Computed values

According to WC, spinel Sn3N4 [Fd-3m] has a cell volume per atom of 13.4 Å^3/atom.
At the PBE level, BiAuInAg9 [P3m1] shows a cell volume per atom of 19.3 Å^3/atom.
According to PBE, Hf3TiS8 [P-4m2] has a cell volume per atom of 19.9 Å^3/atom.
According to PET-OMAD-S (machine-learned potential), InNi2Sb [Pmm2] (at a pressure of 4 GPa) has a cell volume per atom of 15.8 Å^3/atom.
According to r2SCAN+D3(BJ), LiBGeO4 [I-4] has a cell volume per atom of 9.9 Å^3/atom. In experiments on LiBGeO4 (I-4), the volume is 9.99 Å³/atom (diffraction).
At the PBEsol level, MgHg3ZnTe5 [Imm2] (+1.5% biaxial strain in the (100) plane) shows a cell volume per atom of 33.5 Å^3/atom.
At the PBEsol level, ScAlGa2O6 [R3] shows a cell volume per atom of 9.9 Å^3/atom.
According to SevenNet-0 (machine-learned potential), HfTi2VS8 [Pmmm] (+2% biaxial strain in the (100) plane) has a cell volume per atom of 20.7 Å^3/atom.
At the PET-MAD-S 1.6 (machine-learned potential) level, Hf5ZrN6 [P2/m] (+1% uniaxial strain along [010]) shows a cell volume per atom of 11.8 Å^3/atom.
At the r2SCAN+rVV10 level, SnSeTe [R3m] shows a cell volume per atom of 27.6 Å^3/atom.
According to WC, magnesium tin nitride (MgSnN2) [P3m1] (-3% (0001) biaxial strain) has a cell volume per atom of 13.9 Å^3/atom.
According to PBEsol, CuLiHBr [P3m1] has a cell volume per atom of 14.4 Å^3/atom.
According to SevenNet-l3i5 (machine-learned potential), antiperovskite GaMn3C [Pm-3m] has a cell volume per atom of 11.2 Å^3/atom. As measured, it has a volume of 11.83 Å³/atom (diffraction).
At the PBE+D3(BJ) level, indium(III) sulfide (In2S3) [R-3m] shows a cell volume per atom of 22.1 Å^3/atom. In the lab, In2S3 (R-3c) shows a volume of 21.83 Å³/atom (diffraction).
According to PET-OMat-S (machine-learned potential), MgInGaSnN4 [Pm] has a cell volume per atom of 14.1 Å^3/atom.
At the PBEsol level, Nb3W2Mo2 [Fmm2] (+0.75% biaxial strain in the (001) plane) shows a cell volume per atom of 16.4 Å^3/atom.
At the PBEsol level, Ga4P2AsSb [I-4] (+0.8% biaxial strain in the (110) plane) shows a cell volume per atom of 22.9 Å^3/atom.
According to PET-MAD-S 1.6 (machine-learned potential), Al6As5Sb [P3m1] (-0.5% (0001) biaxial strain) has a cell volume per atom of 23.8 Å^3/atom.
At the r2SCAN level, Pd2CoSi6 [Immm] (at a pressure of 2.5 GPa) shows a cell volume per atom of 14.4 Å^3/atom.
At the PET-OMAD-S (machine-learned potential) level, Ni6Ca2P5 [I4/mmm] (at a pressure of 6 GPa) shows a cell volume per atom of 12.7 Å^3/atom.
According to PBEsol, GaAl3Sb2As2 [Pm] (+2% uniaxial strain along [010]) has a cell volume per atom of 26.1 Å^3/atom.
According to PBEsol, LiAg3H4F8 [R-3m] has a cell volume per atom of 12.4 Å^3/atom.
According to rev-vdW-DF2, Al2Se2Te [R3m] has a cell volume per atom of 23.9 Å^3/atom.
According to PBE, InCo4CuS8 [F-43m] (at a pressure of 4 GPa) has a cell volume per atom of 15.8 Å^3/atom.